Computed values

According to r²SCAN, HfCu2Zn3 (P63/mmc) has a wavelength at the reflectance minimum of 450 nm and a dip reflectivity R_dip of 41 %. At the r²SCAN level, Ba2Ge5N8 (Pmn21, #31) shows an average QTAIM charge of Ba of 1.50 e, an average QTAIM charge of Ge of 2.10 e and an average QTAIM charge of N of -1.69 e. At the r²SCAN level, the calcium scandium boride CaScB12 (P4/mmm, #123) shows a reflectivity at 450 nm of 32 %, a reflectivity at 550 nm of 32 %, a reflectivity at 633 nm of 30 % and a reflectivity at 650 nm of 29 %. At the r²SCAN level, La2ScPd4Si3 (P-4m2) shows a real dielectric function ε_1(633 nm) of -0.43 and an imaginary part of the dielectric function at 633 nm of 12. At the r²SCAN level, the Mg-Ir-Pd-In compound Mg3Ir2PdIn3 (P-62m, #189) shows a volume-normalized absorption cross section of a small nanosphere in water (400–700 nm) of 21 μm²/μm³ and a volume-normalized absorption cross section of a small nanosphere in water (700–1350 nm) of 3.8 μm²/μm³. At the r²SCAN level, the lanthanum palladium gold carbide La6PdAu2C (P21/c, #14) shows a D(E_F) with spin-orbit interaction of 0.94 per eV per atom. According to r²SCAN, the niobium gold indium carbide Nb4AuInC2 (P-6m2, #187) has a mean atomic volume of 15 Å³ per atom. At the r²SCAN level, the niobium nickel silicide NbNi3Si2 (C2/m, #12) shows a ΔE_f of -0.6 eV/atom. At the r2SCAN + spin-orbit coupling level, ZnGeN2 (I-42d, #122) shows a VB spin splitting of 0.00 meV and a conduction-band spin splitting of 0.00 meV. According to r²SCAN, NaGdP2S6 (P-1, #2) has a formation energy relative to the convex hull of 0.0 meV per atom, a cohesive energy per atom of 4.04 eV/atom and a ρ_calc of 3.14 g/cc. At the GW (G0W0 from r2SCAN) level, the molybdenum oxide MoO3 (Pna21, #33) shows a calculated bandgap energy of 3.4 eV. When MoO3 (orthorhombic alpha-MoO3, Pnma) is measured, the band gap is 3.2 eV. At the r2SCAN+U level, LiCrV(PO4)2F2 (P1, #1) shows a local magnetic moment on Cr of 2.40 μ_B and a local magnetic moment on V of 0.81 μ_B. At the r²SCAN level, the magnesium palladium platinum phosphide Mg2Pd2Pt4P (I4/mmm, #139) shows a reflectivity at 450 nm of 52 %, a reflectivity at 550 nm of 55 %, a reflectivity at 633 nm of 59 % and a reflectivity at 650 nm of 58 %. At the r²SCAN level, ScZr2Ag (P4mm) shows a magnetic moment per atom of 0.0 Bohr magnetons per atom. At the r2SCAN+rVV10 level, C8H7N3OS (P21/c, #14) shows an average Bader volume of C of 9.0 Å³, an average Bader volume of H of 6.6 Å³, an average Bader volume of O of 16.5 Å³, an average Bader volume of N of 13.6 Å³ and an average Bader volume of S of 21.3 Å³. According to r²SCAN, the Y-Pd-Cu compound YPd4Cu3 (P4/mmm, #123) has an average QTAIM charge of Y of 1.71 e, an average QTAIM charge of Pd of -0.50 e and an average QTAIM charge of Cu of 0.10 e. At the r²SCAN level, the Mg-Rh-In compound Mg3Rh3In2 (Pmmm, #47) shows a Rh 4d contribution to N(E_F) in states per eV per Rh atom of 0.37, an In 5s contribution to N(E_F) in states per eV per In atom of 0.070 and an In 5p contribution to N(E_F) in states per eV per In atom of 0.28. At the r²SCAN level, CaNiGa2 (Cmcm) shows a volume-normalized absorption cross section of a small nanosphere in water (400–700 nm) of 21 μm²/μm³ and a volume-normalized absorption cross section of a small nanosphere in water (700–1350 nm) of 6.0 μm²/μm³. At the HSE level, ZnFeP2O7 (P21/c, #14) shows a calculated minimum direct energy gap of 4.00 eV. At the r2SCAN+U level, the zinc nickel iridium oxide ZnNi2IrO6 (R3, #146) shows a hole effective density of states (Nv) at 300 K of 2.3e+20 per cm³, a ΔE to next VB (same spin) of 0.00 eV and an energy separation between the spin-up and spin-down valence-band maxima of 0.17 eV. According to r²SCAN, the titanium tantalum germanide Ti2TaGe (P4/mmm, #123) has a G-modulus of 46.7 GPa, a Young's modulus (Y) of 127 GPa, a Poisson's ratio σ of 0.36, a ρ_calc of 8.87 g/cc, a bulk modulus B of 150 GPa and a universal elastic anisotropy index of 6.0. According to r2SCAN+rVV10, the potassium gallium telluride KGaTe2 (C2/c, #15) has an electron band mass of 0.43 m_0. At the r2SCAN+rVV10 level, Ca2GaSbSe5 (Cmc21, #36) shows an occupation n_4s per Ga atom of 1.0, an occupied Ga 4s band center relative to the valence band maximum of -7.74 eV, an occupation n_4p per Ga atom of 1.8, an occupation n_5s per Sb atom of 1.9, an occupied Sb 5s band center relative to the valence band maximum of -8.29 eV and an occupation n_5p per Sb atom of 2.4. According to r²SCAN, CaNbRu (P4/nmm) has a reflectivity at 450 nm of 40 %, a reflectivity at 550 nm of 47 %, a reflectivity at 633 nm of 49 % and a reflectivity at 650 nm of 49 %.